## ZrRuCoGa in F-43m
DFT (r2SCAN) results
density: 9.189 g/cm^3
avg. NN distance rNN: 2.661 angstrom
unit-cell parameter a: 6.145 angstrom
mean bond length between the Ru site and its 8 nearest neighbours: 2.661 angstrom

## In5Al2P5As2 in Imm2
DFT (r2SCAN) results
density: 4.461 g/cm^3
avg. NN distance rNN: 2.502 angstrom
unit-cell parameter a: 4.118 angstrom
lattice parameter b: 4.127 angstrom
c lattice constant: 40.86 angstrom
mean bond length between the Al site and its 4 nearest neighbours: 2.425 angstrom

## Ca₃AsBrCl₂ in P4/mmm
hybrid DFT (HSE06) results
density: 2.901 g/cm^3
avg. NN distance rNN: 2.881 angstrom
unit-cell parameter a: 5.872 angstrom
c lattice constant: 5.744 angstrom
mean bond length between the As site and its 6 nearest neighbours: 2.915 angstrom

## LaSI (lanthanum sulfide iodide) in R-3m
rev-vdW-DF2 results
density: 4.731 g/cm^3
avg. NN distance rNN: 3.008 angstrom
unit-cell parameter a: 4.709 angstrom
c lattice constant: 32.67 angstrom
mean bond length between the La site and its 4 nearest neighbours: 2.839 angstrom
experiment: LaSI (orthorhombic, Pbca): density 5.18 g/cm³ (X-ray density)

## RhCo3Ni2 in Amm2
DFT (r2SCAN) results
density: 9.720 g/cm^3
avg. NN distance rNN: 2.463 angstrom
unit-cell parameter a: 4.082 angstrom
lattice parameter b: 2.563 angstrom
c lattice constant: 12.97 angstrom
mean bond length between the Rh site and its 12 nearest neighbours: 2.544 angstrom

## MgCd₂Zn₂O₅ in P1, ordered variant in Cm
hybrid DFT (HSE06) results
density: 5.631 g/cm^3
avg. NN distance rNN: 2.019 angstrom

## Ba₂MnN₃ in P-1
DFT-PBEsol results
density: 6.038 g/cm^3
avg. NN distance rNN: 2.066 angstrom
unit-cell parameter a: 5.868 angstrom
lattice parameter b: 6.164 angstrom
c lattice constant: 6.930 angstrom
mean bond length between the Ba site and its 7 nearest neighbours: 2.871 angstrom

## Ca₃GeSe₄ in P4/mmm
DFT (r2SCAN) results
density: 4.160 g/cm^3
avg. NN distance rNN: 2.909 angstrom
unit-cell parameter a: 4.149 angstrom
c lattice constant: 11.80 angstrom
mean bond length between the Ge site and its 6 nearest neighbours: 2.919 angstrom

## Mn₂NbTe₄ in C2/m
DFT (r2SCAN) results
density: 6.564 g/cm^3
avg. NN distance rNN: 2.809 angstrom
unit-cell parameter a: 14.45 angstrom
lattice parameter b: 3.982 angstrom
c lattice constant: 7.239 angstrom
angle between the a and c axes of the conventional cell: 120.0 °

## In5N2Sb3 in Immm
DFT (r2SCAN) results
density: 6.945 g/cm^3
avg. NN distance rNN: 2.583 angstrom
unit-cell parameter a: 3.482 angstrom
lattice parameter b: 5.497 angstrom
c lattice constant: 24.17 angstrom
mean bond length between the N site and its 6 nearest neighbours: 2.543 angstrom

## LiZrPd₂ in P6₃/mmc
DFT (r2SCAN) results
density: 7.772 g/cm^3
avg. NN distance rNN: 2.621 angstrom
unit-cell parameter a: 4.231 angstrom
c lattice constant: 8.573 angstrom
mean bond length between the Li site and its 6 nearest neighbours: 2.559 angstrom

## Ni3Au6Sn2Bi in P3m1
DFT (r2SCAN) results
density: 13.45 g/cm^3
avg. NN distance rNN: 2.670 angstrom
unit-cell parameter a: 4.278 angstrom
c lattice constant: 14.06 angstrom
average distance from the Au site to the atoms in its nearest-neighbour shell: 2.994 angstrom

## LaH₂Cl in R-3m
r2SCAN+D3(BJ) results
density: 4.265 g/cm^3
avg. NN distance rNN: 2.480 angstrom
unit-cell parameter a: 3.992 angstrom
c lattice constant: 29.86 angstrom
mean bond length between the Cl site and its 7 nearest neighbours: 2.986 angstrom

## LaCuOTe (lanthanum copper oxytelluride) in P4/nmm
DFT (r2SCAN) results
density: 7.021 g/cm^3
avg. NN distance rNN: 2.524 angstrom
unit-cell parameter a: 4.178 angstrom
c lattice constant: 9.376 angstrom
mean bond length between the Te site and its 4 nearest neighbours: 2.647 angstrom
experiment: a = 4.181, c = 9.342 Å (Rietveld refinement of powder diffraction)

## Fe₅Al₃ in Im-3m, under biaxial strain of +1% in the (001) plane
DFT-PBEsol results
density: 6.627 g/cm^3
avg. NN distance rNN: 2.447 angstrom
minimum first-shell distance around Al: 2.447 angstrom
maximum first-shell bond length around aluminum: 2.447 angstrom
ε⊥ (normal to the (001) plane): -0.956 %

## NaLaHf₂O₆ in P4/mmm
DFT (r2SCAN) results
density: 7.553 g/cm^3
avg. NN distance rNN: 2.192 angstrom
unit-cell parameter a: 4.052 angstrom
c lattice constant: 8.233 angstrom
mean bond length between the Hf site and its 6 nearest neighbours: 2.049 angstrom

## Mg3Pd4Al2 in P-3m1
DFT (r2SCAN) results
density: 6.620 g/cm^3
avg. NN distance rNN: 2.663 angstrom
unit-cell parameter a: 4.364 angstrom
c lattice constant: 8.405 angstrom
mean bond length between the Al site and its 14 nearest neighbours: 2.880 angstrom

## WPt₇ in I4/mmm
DFT (r2SCAN) results
density: 20.93 g/cm^3
avg. NN distance rNN: 2.748 angstrom
unit-cell parameter a: 3.956 angstrom
c lattice constant: 15.71 angstrom
mean bond length between the W site and its 12 nearest neighbours: 2.753 angstrom

## HgZnSe₂ in Cm, ordered Cm structure with 54% unlike-atom pairs
DFT-PBEsol results
density: 6.894 g/cm^3
avg. NN distance rNN: 2.507 angstrom
unit-cell parameter a: 14.42 angstrom
lattice parameter b: 8.321 angstrom
c lattice constant: 7.213 angstrom
angle between the a and c axes of the conventional cell: 109.3 °

## Hf₂Rh₂GaAl in P-6m2
DFT (r2SCAN) results
density: 11.08 g/cm^3
avg. NN distance rNN: 2.667 angstrom
unit-cell parameter a: 4.395 angstrom
c lattice constant: 5.910 angstrom
mean bond length between the Hf site and its 14 nearest neighbours: 2.939 angstrom

## Fe₂Co₄AlIn in P4/nmm
DFT (r2SCAN) results
density: 8.319 g/cm^3
avg. NN distance rNN: 2.496 angstrom
unit-cell parameter a: 4.077 angstrom
c lattice constant: 11.75 angstrom
mean bond length between the In site and its 8 nearest neighbours: 2.564 angstrom

## Be₂STe in Pmc2₁
DFT-PBEsol results
density: 4.112 g/cm^3
avg. NN distance rNN: 2.192 angstrom
unit-cell parameter a: 3.698 angstrom
lattice parameter b: 6.385 angstrom
c lattice constant: 6.079 angstrom
mean bond length between the Be site and its 4 nearest neighbours: 2.274 angstrom

## YCoGeSi in Cmcm
DFT (r2SCAN) results
density: 6.179 g/cm^3
avg. NN distance rNN: 2.462 angstrom
unit-cell parameter a: 4.042 angstrom
lattice parameter b: 16.47 angstrom
c lattice constant: 4.014 angstrom
mean bond length between the Co site and its 5 nearest neighbours: 2.289 angstrom

## CaLi₄As₂ in R-3m
DFT-PBEsol results
density: 2.942 g/cm^3
avg. NN distance rNN: 2.621 angstrom
unit-cell parameter a: 4.318 angstrom
c lattice constant: 22.82 angstrom
mean bond length between the As site and its 10 nearest neighbours: 2.783 angstrom